Simulation summary

Compound	Symmetry	System	Theory	Remark	Result	lab value
V-W-Sn compound VW4Sn	Amm2, orthorhombic	-	r2SCAN meta-GGA	-	density of electronic states g(E) within roughly 0.4 eV on either side of the Fermi level 0.654 states/eV per atom; V5Sn–W5Sn mixing energy (Cmmm endmembers as reference) 10.55 meV atom⁻¹	-
Sc3NiC4 (scandium nickel carbide)	Immm, orthorhombic	(100) surface plane, 5.1 Å thick	r2SCAN+rVV10	-	surface energy per unit area 2.6 J m⁻²	-
Pb4Cd2Te3Se3	C2	-	PET-MAD-S 1.6 (machine-learned potential)	-	V/N 31 A^3/atom	-
K2P3	Fddd	neutral K vacancy (8-fold site), 40-atom cell	HSE06 hybrid DFT	-	theoretical max. energy gap near EF 1.442 eV; theoretical gap between the highest occupied and lowest unoccupied levels 0.095 eV; M_tot per cell 1 Bohr magnetons; largest atomic spin magnetic moment 0.090 Bohr magnetons	-
CaScSe2 (calcium scandium selenide)	P4/nmm, tetragonal	(100) surface plane, 6.0 Å thick	vdW-DF3-opt2	-	density of electronic states g(E) within roughly 0.2 eV on either side of the Fermi level 0.609 states/eV per atom	-
Zr-Sn compound Zr5Sn4	P63/mcm, hexagonal	Pb replacing Sn (Pb_Sn) (8-fold site), dopant: Pb, 12.5%	rSCAN	-	density of electronic states g(E) within roughly 0.4 eV on either side of the Fermi level 0.559 states/eV per atom	-
Al4Zr8CN3	P-3m1, trigonal	Pb replacing Al (Pb_Al) (site 2 of 2), site fraction 1/12	v2-sregTM	-	density of electronic states g(E) within roughly 0.4 eV on either side of the Fermi level 0.383 states/eV per atom	-
ZrTi3V2Si6 (zirconium titanium vanadium silicide)	Pm, monoclinic	neutral Zr-on-Ti antisite (Zr_Ti) (next to 8 Si, 2 Ti and 2 Zr), pure-element reservoirs, 24-atom supercell	HSE06 hybrid DFT	doubtful: it includes the strain energy of another functional's geometry	formation energy 0.1 eV	-
beta-indium monoselenide	-	Ga replacing In (Ga_In), site fraction 1/16	RS-DDH	-	theoretical max. energy gap near EF 1.332 eV; theoretical gap between the highest occupied and lowest unoccupied levels 1.332 eV	InSe (P63/mmc): band gap 1.34 eV (as the energy of the lowest free exciton, at 17 K, by optical absorption, on a single crystal)
Cs-Rb-Ni-Bi compound Cs3RbNi2Bi4	Amm2, orthorhombic	-	DFT (PBEsol)	-	V/N 37 A^3/atom	-
AgYSSe	P21, monoclinic	(100) surface plane, 12.5 Å thick	HSE06 hybrid DFT	-	theoretical Eg 2.5 eV	-
In6Ga2TeSe5S2	Cm	-	rev-vdW-DF2	-	V/N 29 A^3/atom	-
Ni2YSiP	I4mm, tetragonal	(100) surface plane, 5.8 Å thick	vdW-DF-cx	-	surface energy per unit area 2.2 J m⁻²	-
PrMnGe (praseodymium manganese germanide)	P4/nmm, tetragonal	-	HSE12	-	density of electronic states g(E) within roughly 0.2 eV on either side of the Fermi level 0.497 states/eV per atom; spin polarisation near the Fermi level -33.82 %; largest atomic spin magnetic moment 3.871 Bohr magnetons	-
ordered ZrTe0.5Se0.5	Amm2, orthorhombic	-	HSE06 hybrid DFT	-	K0 114 GPa	-
Hg2ZnS3 (mercury zinc sulfide)	Cmc21, orthorhombic	(010) surface plane, 7.0 Å thick	HSEsol	doubtful: it includes the strain energy of another functional's geometry	surface energy per unit area 0.3 J m⁻²	-
BaLa2RuO6 (barium lanthanum ruthenium oxide)	R-3, rhombohedral	neutral La vacancy defect (Vac_La), 40 atoms per supercell	r2SCAN meta-GGA	-	M_tot per cell 11 Bohr magnetons; largest atomic spin magnetic moment 1.838 Bohr magnetons	-
Mg2PtSn	P4/mmm	(110) surface, 8.9 Å film	DFT (PBEsol)	-	surface energy per unit area 0.9 J m⁻²	-
Cu2HgGeS2Se2	C2	I substituting for Se, 1 in 8	HSE06 hybrid DFT	-	substitution energy E_sub 1.4 eV	-
ordered In0.5Ga0.5P	R3m, rhombohedral	S replacing P (S_P) (site 6 of 8), dopant: S, 12.5%	HSE06 hybrid DFT	-	theoretical max. energy gap near EF 0.613 eV; theoretical gap between the highest occupied and lowest unoccupied levels 0.000 eV	undoped In0.5Ga0.5P (phase not stated): band gap 1.86 eV (lattice-matched to GaAs; varies with ordering)
SrNiH6 (strontium nickel hydride)	R-3m, rhombohedral	(11-20) surface plane, 11.6 Å thick	r2SCAN+rVV10	-	surface energy per unit area 0.8 J m⁻²	-
Ba-Cu-Zn compound Ba2Cu4Zn5	C2/m, monoclinic	-	BLYP	doubtful: it includes the strain energy of another functional's geometry	enthalpy of formation -0.2 eV per atom	-
Ba6NO3F2	C2/m, monoclinic	neutral Ba vacancy defect (Vac_Ba) (site 2 of 2), pure-element reservoirs, 36-atom supercell	HSE06 hybrid DFT	doubtful: it includes the strain energy of another functional's geometry	formation energy 0.1 eV	-
tetragonal V2MnO4	I41/amd, tetragonal	Ti replacing vanadium (Ti_V), site fraction 1/8	r2SCAN+rVV10	not the ground state; doubtful: the reference from which the result counts may be unsound	substitution energy E_sub -2.0 eV	-
dicobalt boride	I4/mcm, tetragonal	-	r2SCAN meta-GGA	-	density of electronic states g(E) within roughly 0.4 eV on either side of the Fermi level 0.648 states/eV per atom; spin polarisation near the Fermi level -60.30 %; largest atomic spin magnetic moment 1.450 Bohr magnetons	ordered moment 0.764 μB (for Co, saturation magnetization)
Mg2NiAg	P4/mmm	-	HSE06 hybrid DFT	-	density of electronic states g(E) within roughly 0.2 eV on either side of the Fermi level 0.352 states/eV per atom; mean magnitude of the group velocity on the Fermi surface 8.694 10⁵ m/s	-
Ag3SiF7	Cm	In substituting for Si, 1 in 4	HSE06 hybrid DFT	-	theoretical max. energy gap near EF 2.409 eV; theoretical gap between the highest occupied and lowest unoccupied levels 0.040 eV; M_tot per cell 1 Bohr magnetons; largest atomic spin magnetic moment 0.248 Bohr magnetons	-
Ag-In compound Ag7In3	C2/m, monoclinic	-	HSE06 hybrid DFT	-	density of electronic states g(E) within roughly 0.4 eV on either side of the Fermi level 0.249 states/eV per atom	-
Sr3TiCr2O9 (strontium titanium chromium oxide)	P3m1, trigonal	neutral Sr vacancy defect (Vac_Sr) (site 1 of 2), pure-element reservoirs, 45-atom supercell	DFT (PBEsol)	-	formation energy 6.6 eV	-
NiIn4	R-3m	-	r2SCAN+rVV10	-	density of electronic states g(E) within roughly 0.4 eV on either side of the Fermi level 0.450 states/eV per atom	-
Co-Ag compound CoAg	P3m1, trigonal	(11-20) surface plane, 4.0 Å thick	PBEsol+DMFT	-	maximum PM-phase persistent d-shell moment 1.680 Bohr magnetons; largest instantaneous d-electron local moment 1.892 Bohr magnetons; quasi-particle mass in units of the bare band mass 6.597	-
Hf5Si4 (hafnium silicide)	P-31m, trigonal	neutral Si vacancy defect (Vac_Si) (8-fold site), in the silicon-rich limit, using a cell of 54 atoms	rMS-RPBEl	doubtful: it includes the strain energy of another functional's geometry	formation energy 0.8 eV	-